Computed values

According to DFT-r2SCAN, Cu3Au-type ZrIr<sub>3</sub>(111) (11.5 Å film) has a work function φ of 4.73 eV. According to DFT-PBEsol, Ga2S2Te (I41md) has a unit-cell parameter a of 7.080 angstrom and a c lattice constant of 10.16 angstrom. According to DFT-PBEsol, substitutional aluminum on the gallium site (Al<sub>Ga</sub>) (6-fold site) in triclinic In<sub>2</sub>Ga<sub>2</sub>GeO<sub>8</sub> (P1, no. 1) (1 in 4) has a unit-cell parameter a of 3.124 angstrom, a lattice parameter b of 6.511 angstrom, a c lattice constant of 8.093 angstrom, an average distance from the dopant site to its 6 nearest neighbors of 1.948 angstrom and a volumetric strain based on volume per atom of -1.422 %. According to AM05, monoclinic Al<sub>5</sub>AsP<sub>4</sub> (Cm, no. 8) has a mean atomic volume of 21.0 A^3/atom. According to SevenNet-0 (machine-learned potential), a neutral germanium monovacancy (V<sub>Ge</sub>) (site 1 of 2) in rhombohedral MgZnGe<sub>2</sub>O<sub>6</sub> (R3, no. 146) (40-atom cell, from the pure elements) has a formation enthalpy of 9.83 eV. According to DFT (LDA), a (010) film of LiBC<sub>5</sub> (about 12 Å thick ({10-10} on the underlying hexagonal axes), with Ge for the outermost C) has a theoretical band gap of 0.00 eV. According to GFN1-xTB (tight binding), trigonal Pt<sub>4</sub>SSe<sub>6</sub>Te (P3m1, no. 156) has a DOS within ~0.4 eV of E<sub>F</sub> of 0.346 states/eV per atom. At the PW91 level, Cd4ZnSe4S (Cm) shows a formation enthalpy of -0.65 eV per atom. At the DFT-PBEsol level, substitutional magnesium on the cobalt site (Mg<sub>Co</sub>) in a sheet of NbCoTe<sub>2</sub> (1 in 8) shows a unit-cell parameter a of 6.239 angstrom, a lattice parameter b of 7.840 angstrom, a thickness t measured between outermost atomic centres of 4.775 angstrom, an average distance from the dopant site to its 9 nearest neighbors of 2.841 angstrom and a per-atom area change ΔA/A<sub>0</sub> of 2.614 %. According to DFT-PBEsol, a neutral nitrogen monovacancy (V<sub>N</sub>) (next to 5 Mo and 1 Ru) in monoclinic Mo<sub>2</sub>RuN<sub>3</sub> (Cc, no. 9) (36-atom cell) has a DOS within ~0.4 eV of E<sub>F</sub> of 0.528 states/eV per atom. According to DFT-PBEsol, a (100) slab of tetragonal HgTe (mercury telluride) (I-4m2, no. 119) (14.7 Å film) has an average nearest-neighbor distance of 2.978 angstrom, a film thickness (nucleus to nucleus) of 12.15 angstrom and a separation of the closest pair of atoms of 2.941 angstrom. At the PET-OMAD-S (machine-learned potential) level, orthorhombic GaAl<sub>5</sub>AsP<sub>5</sub> (Pmm2, no. 25) shows a formation enthalpy of -0.51 eV per atom. At the DFT-PBEsol level, rhombohedral MgZnO<sub>2</sub> (R3m, no. 160) shows a theoretical max. energy gap near E<sub>F</sub> of 1.398 eV and a theoretical HOMO-LUMO energy gap ΔE<sub>HL</sub> of 1.398 eV. In experiments on MgZnO2 (alloy, P63mc), the band gap is 4.5 eV (film). At the DFT-PBE level, a sheet of tetragonal CdTeMoO<sub>6</sub> (P-42<sub>1</sub>m, no. 113) (2 layers) shows a theoretical band gap of 3.05 eV. Experiment gives bulk CdTeMoO6 (tetragonal, P-421m) a band gap of 3.59 eV. According to PBE+D3(BJ), monoclinic HfZrBr<sub>4</sub>Cl<sub>4</sub> (P2, no. 3) (remark: doubtful) has a directionally averaged hole effective mass (harmonic mean) of 1.594 m_0. According to DFT-PBE, zinc-blende cadmium oxide(110) (9.1 Å film) has an E<sub>surf</sub> of 0.70 J/m². Measurements on CdO (Fm-3m) find a mean surface energy of 0.5 J/m² (rough surface enthalpy from heat of dissolution of powder, heat of solution calorimetry). At the HSE06@PBE level, a (11-20) film of CdS (cadmium sulfide) (about 8 Å thick, with Se for the outermost S) shows a theoretical band gap of 2.58 eV. According to DFT-r2SCAN, a neutral zirconium monovacancy (V<sub>Zr</sub>) in rhombohedral ZrTi<sub>4</sub>N<sub>5</sub> (R-3m, no. 166) (40-atom cell) has a DOS within ~0.4 eV of E<sub>F</sub> of 0.373 states/eV per atom. At the DFT-PBE level, a (100) slab of orthorhombic Rb<sub>2</sub>S<sub>3</sub> (rubidium trisulfide) (Cmc2<sub>1</sub>, no. 36) (3.7 Å film) shows a theoretical smallest valence-to-conduction band gap at the same k-point of 1.570 eV. At the GW (G₀W₀@PBE) level, rhombohedral Y<sub>2</sub>AlGaO<sub>6</sub> (R-3, no. 148) shows a theoretical band gap of 6.58 eV. According to DFT (LDA), a sheet of monoclinic W<sub>2</sub>MoS<sub>4</sub>Se<sub>2</sub> (Cm, no. 8) (2 layers) (remark: doubtful) has an ionization potential of 5.49 eV. At the PW91 level, A15 Nb<sub>3</sub>Ir shows a formation enthalpy of -0.41 eV per atom. According to DFT-r2SCAN, KH2N (P21/m) has a theoretical max. energy gap near E<sub>F</sub> of 2.763 eV and a theoretical HOMO-LUMO energy gap ΔE<sub>HL</sub> of 2.763 eV. At the PW91 level, orthorhombic HfGeO<sub>4</sub> (hafnium germanate) (Cmmm, no. 65) shows a m<sub>e</sub>* of 0.31 m_0.